Computed values

Q: What does PBE give for YSc₄Si₃ in P-31m, no. 162?
A: The magnetic moment is 0.00 μB/atom.

Task: estimate the PBE result for VCoSi in Pnma, no. 62.
Answer: volume 12.0 Å³/atom
In the lab, VCoSi (Pnma) shows a volume of 12.23 Å³/atom (293 K, diffraction).

Task: estimate the r2SCAN result for Sr₂TlBi₅ in I4/mmm, no. 139.
Answer: formation energy -0.37 eV/atom

Task: estimate the r2SCAN result for AgAs₂O₆ in C2/m, no. 12.
Answer: volume 11.0 Å³/atom